Calculated properties

| Compound | Symmetry | Case | Method | Remark | Volume per atom [A^3/atom] | experimental value |
|---|---|---|---|---|---|---|
| Ga2PSb | P-4m2 | -1.2% equibiaxial strain in (001) | CHGNet 0.3.0+D3(BJ) (machine-learned potential) | doubtful: it relaxed to a cell whose proportions differ from the given one's by over 8% | 24 | - |
| Sn3SiGe4 | Cm | +0.5% biaxial strain in the (001) plane | DFT-PBE | - | 28 | - |
| Li2NbSbO6 | R3 | R3 configuration, 46% heteroatomic pairs | DFT (LDA) | - | 11 | - |
| Sn3SSe5 | P3m1 | - | optB88-vdW | - | 27 | - |
| GeHfCSn | R3m | at 1 GPa | DFT-PBEsol | - | 20 | - |
| α-GaAsO4 | - | -1.6% uniaxial strain parallel to [11-20] | SevenNet-0 (machine-learned potential) | - | 14 | unstrained GaAsO4 (P3121): volume = 13.61 Å³/atom (173 K, diffraction) |
| Al5InAs6 | Cm | - | DFT-PBEsol | doubtful | 24 | - |
| Hf2ZrO6 | I4/mmm | external pressure of 12 GPa | SevenNet-l3i5 (machine-learned potential) | - | 11 | - |
| RuCoPt2Si8 | P2/m | external pressure of 2.5 GPa | DFT-PBE | - | 15 | - |
| CuAu-ordered AlGaAs2 | P-4m2 | - | GFN1-xTB (tight binding) | - | 23 | - |
| PtNiAl2 | Pmn21 | -2% equibiaxial strain in (100) | SevenNet-0 (machine-learned potential) | - | 14 | - |
| HfAl | P-6m2 | -2% uniaxial strain parallel to [1-100] | PET-OMat-S (machine-learned potential) | - | 19 | - |
| Ti3Se2O4 | C2 | +3% equibiaxial strain in (001) | PET-OMat-S (machine-learned potential) | - | 26 | - |
| hexagonal GeO2 | - | - | DFT (LDA) | - | 13 | volume = 13.53 Å³/atom (diffraction) |
| rutile TiO2 | P42/mnm | +1.5% equibiaxial strain in (001) | DFT-PBE | - | 11 | unstrained TiO2 (P42/mnm): volume = 10.40 Å³/atom (diffraction) |
| Zn5S2Se3 | I-4m2 | +0.5% equibiaxial strain in (100) | DFT-PBE | - | 22 | - |
| TiTaSi2 | P4/mmm | - | DFT-PBEsol | - | 16 | - |
| CSi11 | Pmm2 | - | GFN1-xTB (tight binding) | - | 20 | - |
| MgZn3O4 | P3m1 | -2% uniaxial strain parallel to [0001] | SevenNet-0 (machine-learned potential) | - | 12 | - |
| NbTi3O8 | Cmmm | - | MACE-MPA-0 (machine-learned potential) | - | 11 | - |
| In2SbAs | P-4m2 | P-4m2 order with 67% unlike pairs | DFT-PBE | - | 33 | - |
| Na4IrO4 | I4/m | - | PET-OMAD-S (machine-learned potential) | - | 13 | - |
| WZrSe4 | P-6m2 | - | GFN1-xTB (tight binding) | - | 21 | - |
| ramsdellite MnO2 | Pnma | -3% equibiaxial strain in (001) | DFT-PBE | - | 10 | unstrained MnO2 (Pnma): volume = 9.85 Å³/atom (diffraction) |